crystal, space group, system, method, remark, result, expt.
4H-Ge, P63/mmc, +4.5% shear strain between [0001] and [11-20], r2SCAN, -, mean nearest-neighbour distance 2.441 Å; minimum first-shell coordination distance d_min of Ge 2.441 Å; longest Ge–neighbour distance in the first coordination sphere 2.474 Å, -
N2NbTa, No. 8, -, r2SCAN, -, volume per atom 13.1 Å^3/atom, -
wurtzite TeZn, -, under uniaxial strain of +1% in the [11-20] direction, GLLB-SC, -, electron effective mass 0.10 m0, unstrained TeZn (F-43m): electron mass = 0.13 m_e
MoV8, No. 139, -, PBEsol, -, volume per atom 13.2 Å^3/atom, -
BaRuGa6, P4/mmm, -, SevenNet-0 (machine-learned potential), -, elastic constant C44 12.45 GPa; VRH Poisson's ratio 0.402; isotropic aggregate VP 3.475 km s⁻¹; polycrystalline transverse sound velocity 1.407 km s⁻¹; Debye temperature from elastic constants 172.8 K, -
C2NbZr, No. 123, -, r2SCAN, -, formation energy per atom -0.88 eV per atom, -
Al2Ga2In2N5P, No. 5, -, PBEsol, -, volume per atom 13.6 Å^3/atom, -
Ge2Pd2Y, No. 139, -, r2SCAN-L, -, 589 nm reflectivity 42.87 %; real refractive index (589 nm) 2.037; extinction coefficient k at 589 nm 2.245; real refractive index (193 nm) 1.719; extinction coefficient k at 193 nm 1.945, -
Cu2Rb2S4Ti, No. 132, -0.5% (001) biaxial strain, PBEsol, -, "reciprocal of the direction-averaged inverse hole effective mass 0.860 m0; ΔE vs. the undeformed cell 0.421 meV atom⁻¹; average in-plane normal stress (+ tensile, − compressive) -0.446 GPa", -
Pb3STe2, No. 156, -, HSE06, doubtful: it includes the strain energy of another functional's geometry, formation energy per atom -0.35 eV per atom, -
As2Co2Ti, No. 164, under uniaxial strain of +1% in the [1-100] direction, PBEsol+DMFT, -, theoretical band gap Eg 0.00 eV, -
AsIn6N4P, No. 156, +2% (0001) biaxial strain, PBEsol, -, "average in-plane normal stress (+ tensile, − compressive) 3.175 GPa", -
Ne, No. 225, -, r2SCAN+D3(BJ), -, G_VRH 2.32 GPa; VRH Young's modulus 5.90 GPa; elastic constant C11 6.10 GPa; elastic constant C12 3.37 GPa; elastic constant C44 3.31 GPa, -
FeNi5, No. 65, -, PBEsol, -, DOS within ~0.2 eV of EF 0.961 states/eV per atom; spin polarization around the Fermi energy -68.71 %; largest atomic spin magnetic moment 2.766 μ_B; magnetocrystalline anisotropy energy (positive for an easy axis) -0.021 meV atom⁻¹; magnetocrystalline anisotropy energy density (positive for an easy axis) -0.315 MJ/m³; orbital contribution to the magnetic moment of the most magnetic element 0.051 μ_B, -
Sc3UCo6Ge2, P3m1, +1% biaxial strain in the (0001) plane, HISS, -, "DOS within ~0.4 eV of EF 0.458 states/eV per atom; ΔE vs. the undeformed cell 0.544 meV atom⁻¹; average in-plane normal stress (+ tensile, − compressive) 1.708 GPa", -
Pb2SSn4Te5, No. 156, under uniaxial strain of -1.5% in the [11-20] direction, mBEEF, -, ΔE vs. the undeformed cell -2.495 meV atom⁻¹; applied uniaxial stress (σ > 0 for tension) -0.692 GPa, -
FePtPd3Ir3, Pmm2, spins up-up-down, LDA, -, magnetic moment per atom 0.12 μB/atom, -
α-H2O4U, -, "(100) biaxial strain, ε∥ = +3%, ε⊥ = 0", HSE06, -, electron effective mass 4.41 m0, -
AlGaIn5P7, No. 160, -, r2SCAN, -, volume per atom 24.1 Å^3/atom, -
B8 AlAs, -, +1% (0001) biaxial strain, CHGNet 0.3.0 (machine-learned potential), -, "ΔE vs. the undeformed cell 0.733 meV atom⁻¹; average in-plane normal stress (+ tensile, − compressive) 0.570 GPa", -
Cs2MgGeS4, I-42m, -, HSE06, -, volume per atom 29.4 Å^3/atom, -
C3H6N8, No. 2, +2% (001) biaxial strain, HISS, -, electron effective mass 3.86 m0, -
CuGaSTe, No. 9, +2% (001) biaxial strain, PET-MAD-S 1.6 (machine-learned potential), -, "ΔE vs. the undeformed cell 4.082 meV atom⁻¹; average in-plane normal stress (+ tensile, − compressive) 1.417 GPa", -
CoPt2Si, No. 69, -, r2SCAN, -, DOS within ~0.2 eV of EF 0.433 states/eV per atom; spin polarization around the Fermi energy -32.11 %; largest atomic spin magnetic moment 1.610 μ_B, -
B11 CuTi, -, +2.25% [001]/[100] shear strain, LDA, -, DOS within ~0.2 eV of EF 0.582 states/eV per atom; average Fermi velocity 4.018 10⁵ m/s; ΔE vs. the undeformed cell 2.151 meV atom⁻¹; τ 2.257 GPa, -
S2Se2TiW, No. 164, -, LDA, -, DOS within ~0.2 eV of EF 0.334 states/eV per atom, -
B27-BTi, -, -2.4% (010) biaxial strain, PBEsol, -, "DOS within ~0.2 eV of EF 0.488 states/eV per atom; ΔE vs. the undeformed cell 21.42 meV atom⁻¹; average in-plane normal stress (+ tensile, − compressive) -14.22 GPa", -
RbTlAg2Te2, P-3m1, on the lattice of RbKAg2Te2, r2SCAN+rVV10, -, theoretical band gap Eg 0.66 eV, -
BrCu3I2, No. 44, -, PBEsol, doubtful, mean clamped-ion dielectric constant 6.669; long-wavelength refractive index n∞ averaged over polarisation directions 2.583, -
CO2, No. 167, -, BLYP+D3, -, volume per atom 13.4 Å^3/atom, "CO2 (Pa-3): volume = 14.82 Å³/atom (150 K, diffraction)"
Ga3N8Sc5, No. 35, -, PET-OMat-S (machine-learned potential), -, K0 194 GPa, -
AsF3Ge3O4, No. 146, -, HSE06, -, theoretical minimum direct band gap 5.194 eV, -